Simulation summary

Q: What does DFT-HSE06 give for Pd₃PtMg₂ (space group Cmmm, #65) (+2.25% (001) biaxial strain)?
A: The volume is 16 Å³/atom.

Q: What does DFT-r2SCAN give for ZnAs₂ (space group Pna2₁, #33)?
A: The volume is 23 Å³/atom.
Measurements on ZnAs2 (P21/c) find a volume of 23.29 Å³/atom (diffraction).

Task: estimate the r²SCAN+D3(BJ) result for C4H8N3O4As (space group P1) (at 0.5 GPa).
Answer: volume 9 Å³/atom

Q: What does PET-OMat-S (machine-learned potential) give for PbZn4Te5 (space group R-3m) (at 1 GPa)?
A: The volume is 26 Å³/atom.

Task: estimate the PET-OMat-S (machine-learned potential) result for NbPd2 (space group Immm).
Answer: volume 16 Å³/atom

Q: What does PET-OMat-S (machine-learned potential) give for TiSe (space group Pnma, #62)?
A: The volume is 18 Å³/atom.
As measured, it has a volume of 17.56 Å³/atom (diffraction).

Task: estimate the DFT-PBEsol result for BiCu₂Ba₂As (space group P-6m2, #187).
Answer: volume 27 Å³/atom

Q: What does PET-OMat-S (machine-learned potential) give for Zn₃NiGd₂ (space group Pmm2, #25)?
A: The volume is 20 Å³/atom.

Q: What does HSEsol give for Ni₃RuLa₄ (space group Pmm2, #25) (remark: doubtful: it relaxed to a cell whose proportions differ from the given one's by over 8%)?
A: The volume is 22 Å³/atom.

Q: What does DFT-PBEsol give for AlAuZr (space group Imma, #74)?
A: The volume is 18 Å³/atom.

Task: estimate the r²SCAN+rVV10 result for C16H11ClO (space group P1) (+1.5% uniaxial strain along [010]).
Answer: volume 10 Å³/atom
In the lab, unstrained C16H11ClO (P1) shows a volume of 10.22 Å³/atom (100 K, diffraction).

Q: What does DFT-PBEsol give for HgSrBa₂O₄ (space group P2/m, #10)?
A: The volume is 19 Å³/atom.

Q: What does PET-OMAD-S (machine-learned potential) give for NiSrSO₆ (space group P312, #149) (-0.5% (0001) biaxial strain)?
A: The volume is 11 Å³/atom.

Task: estimate the PET-OMAD-S (machine-learned potential) result for InB3N4 (space group Amm2).
Answer: volume 10 Å³/atom

Task: estimate the r²SCAN+rVV10 result for MnAl6 (space group Cmcm) (-2.25% uniaxial strain along [001]).
Answer: volume 15 Å³/atom

Task: estimate the DFT-PBEsol result for Al₄GaN₂As₃ (space group R3m, #160).
Answer: volume 18 Å³/atom